Simulation summary

compound  space group  system  method  remark  result  observed
dinickel germanide  P63/mmc, hexagonal  -  rev-vdW-DF2  -  density of states within about 0.2 eV of the Fermi level 0.628 states/eV per atom  -
SnBiSbTe4  -  2D form, isotropic in-plane strain of +3%  PW91  -  ionization potential 5.31 eV  -
SnSi5C6  P31m  -  GFN1-xTB (tight binding)  without LO-TO splitting  highest zone-center phonon 805 cm-1  -
CsHgAs3O6  R3  +1% biaxial strain in the (0001) plane  r2SCAN  -  volume 20.4 Å³/atom  -
WSSe  -  2D form, isotropic in-plane strain of +1%  PBE+SOC  doubtful  ionization potential 4.87 eV  -
lead metaniobate  R3, rhombohedral  +1% equibiaxial strain in (0001)  PBE  -  lattice constant a 10.74 Å; lattice constant c 11.83 Å; density 6.189 g/cm³; mean distance to the nearest neighbour 1.974 Å; shortest distance from O to its first shell of neighbours 1.819 Å; longest distance from O to its first shell of neighbours 2.340 Å  unstrained PbNb2O6 (phase not stated): density 6.6 g/cm³ (298 K)
Ga2PSb  P-4m2, tetragonal  keeping the Ga2AsSb lattice  optB88-vdW  -  shear modulus (Hill average) 32.63 GPa; Young's modulus (Hill average) 77.54 GPa; elastic constant C11 86.13 GPa; elastic constant C12 10.63 GPa; elastic constant C13 26.02 GPa; elastic constant C33 75.36 GPa  -
GaAl2N3  P3m1, trigonal  shear strain of +1.5% between the [11-20] and [1-100] directions  PBEsol  -  static dielectric constant 9.0  -
SnSiO4  I41/amd, tetragonal  -  r2SCAN  -  hole mass (harmonic mean over directions) 2.514 m_e  -
antimony telluride  R-3m, rhombohedral  -  revPBE+D3  -  bulk modulus 30 GPa  bulk modulus 44.8 GPa (single crystal)
CdZnTe2  R3m  -  bond-order (force field)  -  volume 30.7 Å³/atom  -
HfTiSi2  P21/m, monoclinic  +1% equibiaxial strain in (100)  PBEsol  -  density of states within about 0.2 eV of the Fermi level 0.286 states/eV per atom; energy relative to the unstrained cell 3.206 meV/atom; mean in-plane stress, positive in tension 3.117 GPa  -
In2SeS  P-6m2, hexagonal  -  PBE+D3(BJ)  without LO-TO splitting  highest zone-center phonon 273 cm-1  -
Zn7S6Se  R3m, rhombohedral  -  PBE  -  density 4.186 g/cm³; mean distance to the nearest neighbour 2.364 Å; lattice constant a 3.880 Å; lattice constant c 66.55 Å; mean distance from the Zn site to its 4 nearest neighbours 2.377 Å  -
CdBi2  I4122, tetragonal  -  PBEsol  doubtful  density of states within about 0.2 eV of the Fermi level 0.124 states/eV per atom  -
SrCaTa2O6  I-42m, tetragonal  -  PBE  -  density of states within about 0.2 eV of the Fermi level 0.269 states/eV per atom  -
palladium diphosphide  C2/c, monoclinic  -  rVV10  doubtful: it includes the strain energy of another functional's geometry  formation energy -0.38 eV/atom  -
Ba2SnTiO6  Fm-3m, cubic  +2% equibiaxial strain in (001)  PBE0  -  theoretical band gap 4.65 eV  -
GaAl2As3  P3m1, trigonal  +0.5% equibiaxial strain in (0001)  SevenNet-0 (machine-learned potential)  -  energy relative to the unstrained cell 0.476 meV/atom; mean in-plane stress, positive in tension 0.638 GPa  -
L10 PtZn  P4/mmm  -  MS2  -  volume 13.9 Å³/atom  volume 14.40 Å³/atom (diffraction)
InAlN2  P3m1, trigonal  -  PBEsol  -  volume 12.9 Å³/atom  -
delafossite PdCoO2  R-3m  -  PBE  doubtful  density of states within about 0.2 eV of the Fermi level 0.191 states/eV per atom; mean Fermi velocity 4.440 10⁵ m/s  -
InAlSb2  R3m, rhombohedral  +1.5% equibiaxial strain in (0001)  PBEsol  -  electron effective mass 0.03 m_e  -
GaAlAsSb  P3m1, trigonal  -  PBE  doubtful  shear modulus (Hill average) 22.89 GPa; Young's modulus (Hill average) 60.15 GPa; elastic constant C11 82.90 GPa; elastic constant C12 52.35 GPa; elastic constant C13 25.72 GPa; elastic constant C33 111.0 GPa  -
trigonal Te  P3121  -  PBE+D3(BJ)  -  lattice constant a 4.311 Å; lattice constant c 5.974 Å; density 6.612 g/cm³; mean distance to the nearest neighbour 2.917 Å  a = 4.45, c = 5.93 Å (α), density 6.24 g/cm³ (hexagonal-rhombohedral, metallic)
wurtzite aluminum phosphide  P63mc, hexagonal  -  PET-OMat-S (machine-learned potential)  without LO-TO splitting  highest zone-center phonon 428 cm-1  -
Al3PAs2  Imm2, orthorhombic  under uniaxial strain of +1% in the [010] direction  PBEsol  without LO-TO splitting  highest zone-center phonon 413 cm-1  -
Mn2Co4InAl  R-3m, rhombohedral  -  MACE-MPA-0 (machine-learned potential)  -  volume 12.6 Å³/atom  -
SnGe  P63/mmc, hexagonal  -  GFN1-xTB (tight binding)  -  energy relative to the I-4m2 structure -17.57 meV/atom  -
Mo2S2SeTe  P3m1, trigonal  -  rVV10  -  theoretical band gap 0.31 eV  -
Cs2Pb2Cl3Br3  Cm, monoclinic  +1.6% equibiaxial strain in (100)  LDA  -  electron effective mass 0.27 m_e  -
LaTiAl2O6  I-42m, tetragonal  -  PBE  -  volume 10.3 Å³/atom  -